Calculated properties

compound	symmetry	system	lab value	method	remark	result
AuLa₂Pt₃Si₄	C2	-	-	AM05	-	electronic DOS in a window of about ±0.4 eV centered on the Fermi energy 0.411 states/eV per atom
Ga₄In₂P₃Sb₃	Pmm2	neutral interstitial oxygen, 24-atom simulation cell, with respect to the elemental phases	-	SevenNet-l3i5 (machine-learned potential)	-	E_f -1.59 eV
MgZnO2	P3m1	-	Mg0.5Zn0.5O (alloy): band gap 4.5 eV (film)	DFT (PBE)	-	calculated band gap 1.93 eV
Al2Si2O7	C2/c	(001) surface, 4.4 Å film	-	DFT (PBEsol)	-	E_vac − E_CBM 2.50 eV
In2AlN3	P3m1	neutral In vacancy (site 2 of 2), 24-atom cell	-	r2SCAN meta-GGA	-	calculated largest eigenvalue gap in the neighborhood of the Fermi level 0.650 eV; calculated highest occupied to lowest unoccupied eigenvalue gap 0.650 eV
ScAu2	I4/mmm	(001) surface, 17.6 Å film	-	WC	doubtful: it includes the strain energy of another functional's geometry	γ_surf 1.99 J/m2
CoPd	P-6m2	(11-20) surface, 6.6 Å film	-	DFT (PBEsol)	-	γ_surf 2.12 J/m2
Hf₂S₅SeZr	Cm	-	-	DFT (PBE)	-	calculated band gap 0.72 eV
Co₂NiSi₆	P3̄m1	-	-	r2SCAN meta-GGA	-	electronic DOS in a window of about ±0.4 eV centered on the Fermi energy 0.235 states/eV per atom
rubidium tetrafluoroborate	Cmcm	-	RbBF4 (Pnma): formation enthalpy -1880 kJ/mol	DFT (PBEsol)	-	enthalpy of formation -3.05 eV/atom
Ga4SbAs2P	P-42m	-	-	GFN1-xTB (tight binding)	-	shear modulus (VRH average) 29.22 GPa; Young's modulus (Voigt–Reuss–Hill average) 75.30 GPa; largest normal-mode wavenumber at the simulation cell's Brillouin-zone center 281.2 cm⁻¹; Poisson's ratio (Hill) 0.288; empirically predicted hardness H_V 4.413 GPa; speed of sound (longitudinal, polycrystalline) 4.494 km/s
CNNb₂	R3̄m	-	-	DFT (PBE)	-	electronic DOS in a window of about ±0.2 eV centered on the Fermi energy 0.312 states/eV per atom; ⟨v_F⟩ 7.344 10⁵ m/s
B₂FeNi	Pmn2₁	neutral iron-site vacancy, 32-atom supercell	-	DFT (PBE)	-	average outward breathing displacement of the defect's nearest neighbours -0.027 angstrom; largest displacement magnitude among host-lattice atoms 0.169 angstrom
ordered ZnS₀.₅Se₀.₅	R3m	(112̄0) slab, t_film = 7.8 Å	-	HSE06 hybrid DFT	-	calculated band gap 3.35 eV
AlCl₂CrO₂	Pmm2	substitutional cobalt impurity at the chromium site, sublattice concentration 1/4	-	vdW-DF-C09	doubtful: it includes the strain energy of another functional's geometry	substitution energy 2.46 eV
mercury telluride	P3₂21	(101̄0) slab, t_film = 13.7 Å	HgTe (F-43m): ionisation energy 5.5 eV (photoelectric threshold)	DFT (PBE)	-	E_vac − E_VBM 4.79 eV
CoFe₂Ni	Pmmm	-	-	EAM (force field)	-	B_0 140 GPa
R-niobium pentoxide	C2/m	-	Nb2O5 (orthorhombic T-phase, Pbam): band gap 3.42 eV (powder, UV-vis spectroscopy)	HSE06@PBE	-	calculated minimum direct band gap 5.031 eV
dhcp Al	P63/mmc	(0001) surface, 4.7 Å film	-	r2SCAN meta-GGA	doubtful	electronic DOS in a window of about ±0.2 eV centered on the Fermi energy 0.446 states/eV per atom
ordered GaSe₀.₅S₀.₅	P3̄m1	sheet, 4-layer stack	-	PBE+D3	-	calculated minimum direct band gap 1.487 eV
potassium hydrosulfide	P2₁/m	(100) slab, t_film = 8.4 Å	-	HSE06 hybrid DFT	-	E_vac − E_VBM 5.16 eV
Ge₃N₈Si₂Sn	Pm	-	-	DFT (PBEsol)	-	crystal density 4.832 g/cc; average nearest-neighbor distance ⟨d_NN⟩ 1.799 angstrom; unit-cell edge length a 8.034 angstrom; lattice parameter b 3.078 angstrom; c lattice constant 8.061 angstrom; β angle of the conventional unit cell 119.5 deg
kyanite (Al₂O₅Si)	P1̄	substitutional lead impurity at the aluminum site (site 3 of 4), sublattice concentration 1/8	-	r2SCAN meta-GGA	-	total spin magnetic moment of the cell 0.945 μB; largest single-site spin moment (m_max) 0.298 μB
NaBiH6	R-3	Sn substituting for Bi, 1 in 4	-	DFT (PBE)	doubtful	c lattice constant 14.88 angstrom